Simulation summary

TiNi in P21/m, No. 11 (+1% uniaxial strain along [100]) was studied in DFT-HSE06, where its volume equals 13.5 Å³ per atom. As measured, unstrained TiNi (P21/m) has a volume of 13.68 Å³/atom (diffraction).
Within DFT-r2SCAN, W2Mo2GeSi7 in P4mm is found to have a phonon-limited resistivity at 300 K of 15.1 μΩ cm.
Within vdW-DF3-opt2, Ga2TeSSe in Cc, No. 9 is found to have a hole mass (harmonic mean over directions) of 0.484 m_e.
Within SevenNet-l3i5 (machine-learned potential), ZnNaSO4F in C2/c, No. 15 is found to have a formation energy of -1.78 eV per atom.
RbBrF2 in P63/mmc, No. 194 (+2% biaxial strain in the (0001) plane) was studied in DFT-r2SCAN, where its calculated smallest direct gap equals 3.487 eV.
Within DFT-PBEsol, HgNiF6 in R-3, No. 148 is found to have an electron effective mass of 3.02 electron masses.
Zn6Se5O in Pm, No. 6 (on the lattice of Zn6S5O) was studied in DFT-r2SCAN (remark: without LO-TO splitting), where its highest zone-center phonon equals 524 cm⁻¹.
AlZnBTe4 in I-4, No. 82 was studied in DFT-HSE06 (remark: doubtful), where its electron effective mass equals 0.20 electron masses.